First-principles data

When Te4As3PCl4 [P3m1] is calculated with HISS+SOC, the calculated band gap is 1.78 eV. We ran PBEsol+DMFT on Ta10CoIr [C2/m] and found that its calculated band gap is 0.00 eV. We ran hybrid DFT (HSE06) on KH2I [Pmmn] and found that its calculated band gap is 5.24 eV. When K2YBiS4 [P2/m] (+2.25% [100] uniaxial strain) is calculated with DFT (LDA), the calculated band gap is 2.13 eV. When W2OF8 [C2/m] (+1.2% biaxial strain in the (001) plane) is calculated with HISS, the calculated band gap is 1.62 eV. When CdGa2SnAs4 [I-42m] is calculated with GW (G0W0@r2SCAN), the calculated band gap is 0.56 eV. When PdIn6 [P4/mmm] is calculated with HISS+SOC, the calculated band gap is 0.00 eV. We ran PBE0 on ZrSSe [P21/m] and found that its calculated band gap is 2.00 eV. In experiments on ZrSSe (alloy, P-3m1), the band gap is 1.32 eV (optical absorption). When B3N2As [I-4m2] is calculated with WC, the calculated band gap is 0.74 eV. When Hf2TiRu3Fe3Si3 [Imm2] is calculated with hybrid DFT (HSE06), the calculated band gap is 1.59 eV. We ran DFT (LDA) on MgAl2B2O7 [R32] and found that its calculated band gap is 4.64 eV. We ran hybrid DFT (HSE06) on ScAlN2 [R-3m] (applied [1-100]–[11-20] shear of +6.75%) and found that its calculated band gap is 1.71 eV.